- B₃AlP₃As [Pmm2, no. 25]: PET-OMat-S (machine-learned potential) Debye temperature from elastic wave velocities 689.3 K
- PdCd [Pm3̄m, no. 221]: HSE06 DOS within ~0.2 eV of EF 0.347 states/eV per atom
- Ta [Im-3m], -0.5% biaxial strain in the (111) plane: HSE06 average volume per atom 18.0 Å³/atom; vs measured: unstrained Ta (Im-3m): volume 18.06 Å³/atom (diffraction)
- Ga2O3 [Ia-3], at 3 GPa: PBEsol static εr 12.5; vs measured: Ga2O3 (β, monoclinic, C2/m) at ambient pressure: static permittivity 10
- ScPdZnSn [F4̄3m, no. 216]: WC DOS within ~0.2 eV of EF 0.453 states/eV per atom, avg. Fermi velocity vF 6.250 10⁵ m/s
- Ti₅Al₂ [C2/m, no. 12], at 3 GPa: PBEsol (remark: without LO-TO splitting) highest-frequency Γ mode without LO–TO splitting 337 cm-1
- Ir₂PtNi [I4̄m2, no. 119]: HSEsol average volume per atom 13.1 Å³/atom
- FrPtF6 [R-3m], +2% biaxial strain in the (0001) plane, other dimensions held: HSE03 DOS within ~0.2 eV of EF 0.697 states/eV per atom, strain energy per atom -0.479 meV atom⁻¹, avg. in-plane stress (+ = tension) 0.160 GPa
- Pt₃Zn [I4/mmm, no. 139]: r²SCAN+SOC average volume per atom 14.9 Å³/atom; vs measured: Pt3Zn (Pm-3m): volume 14.75 Å³/atom (diffraction)
- RuIn₃ [P4₂/mnm, no. 136], uniaxial strain ε = +1.6% along [110]: PBEsol lowest q = 0 optical phonon frequency ν_opt (minus sign if imaginary) 49.15 cm-1
- CuPt2Zn [I-4m2]: rev-vdW-DF2 formation energy -0.25 eV atom⁻¹
- FrBaF₃ [R3c, no. 161]: PET-MAD-S 1.6 (machine-learned potential) average volume per atom 25.9 Å³/atom
- Hg₂Zn₃S₂Se₃ [R3m, no. 160]: SOGGA average volume per atom 23.3 Å³/atom
- FeGa [Pm-3m]: HSE06 average volume per atom 13.9 Å³/atom; vs measured: FeGa (R-3m): volume 13.33 Å³/atom (diffraction)
- ZrNiCuAl [F4̄3m, no. 216], under biaxial strain of +0.75% in the (001) plane: HSE06 lowest q = 0 optical phonon frequency ν_opt (minus sign if imaginary) 116.9 cm-1
- TiAlSi [P-62m], on the lattice of ScAlSi: r2SCAN resistivity ρ at 300 K 147.7 μΩ-cm